Simulation summary

| Compound | Space group | System | Functional | Result | measured |
|---|---|---|---|---|---|
| rhombohedral PdBa<sub>2</sub>S | R-3m, No. 166 | using the Ba<sub>2</sub>PdSe cell parameters | DFT-HSE06 | C<sub>33</sub> 51.17 GPa; C<sub>44</sub> 18.36 GPa; Hill-averaged Poisson ratio 0.239; polycrystalline P-wave velocity 3.245 km/s; transverse wave speed c<sub>T</sub> in a polycrystalline solid 1.900 km/s; Debye temperature (elastic) 190.1 K | - |
| trigonal ordered Hf<sub>1.5</sub>Ti<sub>0.5</sub>BiAs | P3m1, No. 156 | - | DFT-r2SCAN | C<sub>33</sub> 177.0 GPa; C<sub>44</sub> 98.37 GPa; Hill-averaged Poisson ratio 0.272; polycrystalline P-wave velocity 4.150 km/s; transverse wave speed c<sub>T</sub> in a polycrystalline solid 2.322 km/s; Debye temperature (elastic) 275.5 K | - |
| hexagonal ordered Hf<sub>0.5</sub>Ti<sub>0.5</sub>As<sub>0.5</sub>P<sub>0.5</sub> | P6<sub>3</sub>mc, No. 186 | - | DFT-r2SCAN | C<sub>33</sub> 250.6 GPa; C<sub>44</sub> 130.8 GPa; Hill-averaged Poisson ratio 0.230; polycrystalline P-wave velocity 5.738 km/s; transverse wave speed c<sub>T</sub> in a polycrystalline solid 3.397 km/s; Debye temperature (elastic) 431.5 K | - |
| tetragonal GaPd<sub>9</sub>Sc<sub>2</sub> | P4/mmm, No. 123 | - | DFT-PBEsol | C<sub>33</sub> 221.1 GPa; C<sub>44</sub> 94.05 GPa; Hill-averaged Poisson ratio 0.339; polycrystalline P-wave velocity 5.008 km/s; transverse wave speed c<sub>T</sub> in a polycrystalline solid 2.471 km/s; Debye temperature (elastic) 334.9 K | - |
| KTlI2 | R-3m | - | DFT (LDA) | C<sub>33</sub> 24.08 GPa; C<sub>44</sub> 16.68 GPa; Hill-averaged Poisson ratio 0.335; polycrystalline P-wave velocity 2.369 km/s; transverse wave speed c<sub>T</sub> in a polycrystalline solid 1.180 km/s; Debye temperature (elastic) 115.8 K | - |
| tetragonal RuHf<sub>2</sub>Ge<sub>2</sub> | P4/mbm, No. 127 | - | DFT-r2SCAN | C<sub>33</sub> 253.4 GPa; C<sub>44</sub> 105.9 GPa; Hill-averaged Poisson ratio 0.300; polycrystalline P-wave velocity 4.903 km/s; transverse wave speed c<sub>T</sub> in a polycrystalline solid 2.619 km/s; Debye temperature (elastic) 338.6 K | - |
| hexagonal Mo<sub>2</sub>Ti | P6<sub>3</sub>/mmc, No. 194 | - | DFT-HSE06 | C<sub>33</sub> 307.7 GPa; C<sub>44</sub> 51.59 GPa; Hill-averaged Poisson ratio 0.351; polycrystalline P-wave velocity 6.216 km/s; transverse wave speed c<sub>T</sub> in a polycrystalline solid 2.982 km/s; Debye temperature (elastic) 391.7 K | - |
| Sc4InSnC2 | P-6m2 | on the lattice of Ti4InSnC2 | DFT-r2SCAN | C<sub>33</sub> 391.8 GPa; C<sub>44</sub> 107.7 GPa; Hill-averaged Poisson ratio 0.303; polycrystalline P-wave velocity 7.428 km/s; transverse wave speed c<sub>T</sub> in a polycrystalline solid 3.952 km/s; Debye temperature (elastic) 533.7 K | - |
| rhombohedral NiCaCl<sub>6</sub> | R-3, No. 148 | - | DFT-HSE06 | C<sub>33</sub> 52.06 GPa; C<sub>44</sub> 17.76 GPa; polycrystalline P-wave velocity 3.907 km/s; transverse wave speed c<sub>T</sub> in a polycrystalline solid 2.167 km/s; Debye temperature (elastic) 250.6 K | - |
| hexagonal SbSeCl | P6<sub>3</sub>mc, No. 186 | - | r²SCAN+D3(BJ) | C<sub>33</sub> 27.82 GPa; C<sub>44</sub> 10.04 GPa; Hill-averaged Poisson ratio 0.270 | - |
| tetragonal Al<sub>4</sub>NiRhRu<sub>2</sub> | P4mm, No. 99 | - | DFT-r2SCAN | C<sub>33</sub> 360.1 GPa; C<sub>44</sub> 121.3 GPa; Hill-averaged Poisson ratio 0.261; polycrystalline P-wave velocity 6.896 km/s; transverse wave speed c<sub>T</sub> in a polycrystalline solid 3.925 km/s; Debye temperature (elastic) 553.7 K | - |
| hexagonal CuSrGe | P6<sub>3</sub>/mmc, No. 194 | - | HSEsol | C<sub>33</sub> 93.13 GPa; C<sub>44</sub> 32.21 GPa; Hill-averaged Poisson ratio 0.392; polycrystalline P-wave velocity 3.770 km/s; transverse wave speed c<sub>T</sub> in a polycrystalline solid 1.587 km/s; Debye temperature (elastic) 187.9 K | - |
| tetragonal Ni<sub>2</sub>PtPdW<sub>2</sub> | P4mm, No. 99 | - | DFT-r2SCAN | C<sub>33</sub> 330.8 GPa; C<sub>44</sub> 126.5 GPa; Hill-averaged Poisson ratio 0.340; polycrystalline P-wave velocity 4.931 km/s; transverse wave speed c<sub>T</sub> in a polycrystalline solid 2.426 km/s; Debye temperature (elastic) 338.8 K | - |
| tetragonal RuPt<sub>9</sub>Mg<sub>2</sub> | P4/mmm, No. 123 | - | DFT-PBEsol | C<sub>33</sub> 331.5 GPa; C<sub>44</sub> 120.9 GPa; Hill-averaged Poisson ratio 0.316; polycrystalline P-wave velocity 4.563 km/s; transverse wave speed c<sub>T</sub> in a polycrystalline solid 2.369 km/s; Debye temperature (elastic) 321.2 K | - |
| Ti3Fe2Pt | P4/mmm | - | DFT-r2SCAN | C<sub>33</sub> 343.1 GPa; C<sub>44</sub> 73.86 GPa; Hill-averaged Poisson ratio 0.312; polycrystalline P-wave velocity 5.942 km/s; transverse wave speed c<sub>T</sub> in a polycrystalline solid 3.104 km/s; Debye temperature (elastic) 432.6 K | - |
| tetragonal PdPtCaGe<sub>2</sub> | I-4m2, No. 119 | - | DFT-PBEsol | C<sub>33</sub> 162.9 GPa; C<sub>44</sub> 35.26 GPa; Hill-averaged Poisson ratio 0.395; polycrystalline P-wave velocity 3.904 km/s; transverse wave speed c<sub>T</sub> in a polycrystalline solid 1.624 km/s; Debye temperature (elastic) 206.7 K | - |
| α-WC | - | - | DFT-PBEsol | C<sub>33</sub> 984.9 GPa; C<sub>44</sub> 321.2 GPa; Hill-averaged Poisson ratio 0.208; polycrystalline P-wave velocity 7.134 km/s; transverse wave speed c<sub>T</sub> in a polycrystalline solid 4.331 km/s; Debye temperature (elastic) 655.1 K | C33 = 972 GPa (single crystal, ultrasonic pulse-echo), C44 = 328 GPa (single crystal), Poisson's ratio = 0.22 (hexagonal), longitudinal speed of sound = 7.18 km/s (ceramic, 98.5% dense, sound velocity measurement), transverse speed of sound = 4.4 km/s (ceramic, 98.5% dense, sound velocity measurement), Debye temperature = 493 K (hexagonal, calorimetric, computed per mole of metal atoms, not per mole of all atoms, low-temperature specific heat) |
| LaTlSeTe | P-6m2 | on the lattice of YTlSeTe | DFT-HSE06 | C<sub>33</sub> 78.75 GPa; C<sub>44</sub> 27.87 GPa; Hill-averaged Poisson ratio 0.305; polycrystalline P-wave velocity 3.278 km/s; transverse wave speed c<sub>T</sub> in a polycrystalline solid 1.736 km/s; Debye temperature (elastic) 182.2 K | - |
| tetragonal AlNi<sub>12</sub>As<sub>3</sub> | P4/mmm, No. 123 | - | DFT-PBEsol | C<sub>33</sub> 296.5 GPa; C<sub>44</sub> 100.0 GPa; Hill-averaged Poisson ratio 0.321; polycrystalline P-wave velocity 5.996 km/s; transverse wave speed c<sub>T</sub> in a polycrystalline solid 3.078 km/s; Debye temperature (elastic) 461.2 K | - |
| tetragonal AlZn<sub>2</sub>Ti<sub>5</sub> | I4/mmm, No. 139 | - | DFT-HSE06 | C<sub>33</sub> 168.9 GPa; C<sub>44</sub> 103.4 GPa; Hill-averaged Poisson ratio 0.273; polycrystalline P-wave velocity 6.246 km/s; transverse wave speed c<sub>T</sub> in a polycrystalline solid 3.491 km/s; Debye temperature (elastic) 459.1 K | - |
| rhombohedral SiCl<sub>3</sub> | R-3, No. 148 | - | rev-vdW-DF2 | C<sub>33</sub> 20.49 GPa; C<sub>44</sub> 2.16 GPa; Hill-averaged Poisson ratio 0.266 | - |
| tetragonal Al<sub>4</sub>Ni<sub>3</sub>Rh | P4/mmm, No. 123 | - | DFT-HSE06 | C<sub>33</sub> 240.7 GPa; C<sub>44</sub> 119.8 GPa; Hill-averaged Poisson ratio 0.333 | - |
| tetragonal AlCuMg<sub>2</sub>S<sub>4</sub> | I-42m, No. 121 | - | DFT-r2SCAN | C<sub>33</sub> 97.99 GPa; C<sub>44</sub> 35.42 GPa; Hill-averaged Poisson ratio 0.334; polycrystalline P-wave velocity 6.280 km/s; transverse wave speed c<sub>T</sub> in a polycrystalline solid 3.136 km/s; Debye temperature (elastic) 383.4 K | - |
| rhombohedral ScOF | R-3m, No. 166 | - | DFT-HSE06 | C<sub>33</sub> 167.9 GPa; C<sub>44</sub> 107.9 GPa; Hill-averaged Poisson ratio 0.316; polycrystalline P-wave velocity 7.713 km/s; transverse wave speed c<sub>T</sub> in a polycrystalline solid 4.004 km/s; Debye temperature (elastic) 602.9 K | - |